LaYH6O6 (P-6), on the lattice of YInH6O6 / HSE06 / calculated E_g 5.8 eV
rhombohedral Al1 F12 Ga1 Na6 (R-3m), fixed Ag6GaAlF12 cell / PBEsol / calculated E_g 5.2 eV
trigonal Ge7 Si1 (P3m1) / HSE03 / calculated E_g 0.6 eV
wurtzite indium antimonide (P6_3mc) / HSE06 (remark: doubtful: the result may have an error that comes from the set-up or the analysis) / calculated E_g 0.5 eV; vs measured: InSb (sphalerite, F-43m): band gap = 0.18 eV (at Γ)
Be4PdZn (F-43m), on the lattice of Be4CuZn / PBE / calculated E_g 0.0 eV
Ba2SrHf3O9 (Cmmm), at 20 GPa / WC / calculated E_g 3.7 eV
hexagonal Cu1 Pd2 Sn1 (P-6m2) / RPBE / calculated E_g 0.0 eV
orthorhombic Al1 Ga1 Pt8 Y2 (Cmmm), fixed Y2Ni8GaAl cell / r2SCAN / calculated E_g 0.0 eV
rhombohedral BST50 (BaSrTi2O6) (R3m), biaxial ε_∥ = +2%, (0001) plane / TASK / calculated E_g 3.1 eV; vs measured: BaSrTi2O6 (alloy, Pm-3m): band gap = 3.46 eV (film, optical absorption edge)
cubic Au3 Ge1 (Fm-3m), at 10 gigapascals / LDA / calculated E_g 0.0 eV
Mn2SeTe (P-6m2), -3.6% uniaxial strain along [0001] / AM05 / calculated E_g 0.0 eV; vs measured: Mn2SeTe (alloy, P63mc): band gap = 2.7 eV (film, UV-visible optical transmission)
trigonal Al1 As2 Ga1 (P3m1), ordering with P3m1 symmetry, 17% of pairs unlike / PBE0 / calculated E_g 2.4 eV
trigonal Al4 B1 N6 Sc1 (P3m1) / HSEsol / calculated E_g 3.5 eV
LiAuTa2O6 (R3) / PBE / calculated E_g 1.5 eV
trigonal S1 Se1 Zr1 (P3m1) / PBE+D3(BJ) / calculated E_g 0.1 eV; vs measured: S1 Se1 Zr1 (alloy, P-3m1): band gap = 1.32 eV (optical absorption)
trigonal manganese(II) chloride (MnCl2) (P-3m1) / HSEsol (remark: not the ground state) / calculated E_g 4.5 eV